First-principles data

| crystal | symmetry | expt. | method | volume [Å³/atom] |
|---|---|---|---|---|
| Ca2CuAlC2 | Ibam | - | r²SCAN+rVV10 | 13.9 |
| BiOF | Pbcm | BiOF (P4/nmm): volume = 14.57 Å³/atom (diffraction) | r²SCAN+D4 | 14.5 |
| beta-AgI | P6_3mc | volume = 34.03 Å³/atom (diffraction) | r²SCAN+rVV10 | 34.6 |
| Li2Pd2Sb | R-3m | - | PBE | 16.1 |
| Be(OH)F | Pna2_1 | - | r²SCAN+rVV10 | 7.9 |
| Sb12B2O21 | P1 | - | r2SCAN | 17.2 |
| LiAl2Se3Br | Cm | - | PBEsol | 25.2 |
| LaCd2I7 | C2/m | - | HSE06+D3 | 35.6 |
| YbSn | P4/mmm | volume = 27.06 Å³/atom (diffraction) | r2SCAN | 26.4 |
| Li3InTe2I2 | P4/mmm | - | r²SCAN+rVV10 | 27.0 |
| KNaBeI4 | Pnma | - | r²SCAN+rVV10 | 37.8 |
| BiF3 | P63/mmc | BiF3 (Fm-3m): volume = 12.09 Å³/atom (295 K, diffraction) | r²SCAN+rVV10 | 12.7 |